DFT results

Compound, Symmetry, System, Theory, Computed band gap [eV], measured
indium gallium zinc oxide (InGaZnO4), #160, -, vdW-DF-C09, 1.3, "InGaZnO4 (R-3m): band gap 3.27 eV (powder, optical gap)"
Sn2Cd2Se3Te, C2/m, at 1.5 GPa, SOGGA, 0.0, -